Calculated properties

At the DFT (r2SCAN) level, PbSi₂CGe₂ (space group No. 156) shows a lattice constant a of 3.864 Å, a lattice constant c of 9.462 Å, a density of 5.710 g/cm³, a mean distance to the nearest neighbour of 2.207 Å, a shortest distance from C to its first shell of neighbours of 1.871 Å and a longest distance from C to its first shell of neighbours of 1.871 Å. At the DFT (r2SCAN) level, RbZn2BO3Br2 (space group R32) shows a lattice constant a of 4.985 Å, a lattice constant c of 29.47 Å, a density of 3.415 g/cm³ and a mean distance to the nearest neighbour of 1.956 Å. When it is measured, a = 4.982, c = 29.2 Å (single crystal, 293 K, single-crystal X-ray diffraction). At the hybrid DFT (HSE06) level, BaLi₂Te₂ (barium lithium telluride) (space group No. 139) shows a calculated smallest direct gap of 2.046 eV. According to SevenNet-0 (machine-learned potential), the La-Pt-Zn compound LaPt₃Zn₂ (space group No. 191) has an energy of formation of -0.8 eV per atom. At the rVV10 level, In₂Ga₂S₃Se (space group No. 160) ((0001)-plane biaxial strain: -1%) (remark: without LO-TO splitting) shows a top optical phonon of 307 cm⁻¹. According to HISS, B4P2NSb (space group P-4m2) has a volume of 11 Å³ per atom. At the DFT (PBEsol) level, ScNi₂P₂ (scandium nickel phosphide) (space group No. 164) shows a bulk modulus of 144 GPa. At the hybrid DFT (HSE06) level, the Mg-Sc-Ir-Ni compound MgScIrNi (space group No. 216) shows a volume of 15 Å³ per atom. According to DFT (LDA), Li₃InAl₂Se₆ (lithium indium aluminum selenide) (space group No. 82) has a hole mass (harmonic mean over directions) of 0.545 m_e. At the DFT (PBEsol) level, the Li-Ti-Ir-Sn compound LiTiIrSn (space group No. 216) shows a mean electron mass of 0.88 electron masses. According to DFT (LDA), magnesium monosulfide (space group No. 194) (cell parameters taken from MgSe) has a calculated smallest direct gap of 2.561 eV. According to AM05, VGe2 (space group I4/mmm) (+5.4% shear strain between [001] and [110]) has a lowest optical phonon at the zone centre (negative if imaginary) of 175.7 cm⁻¹.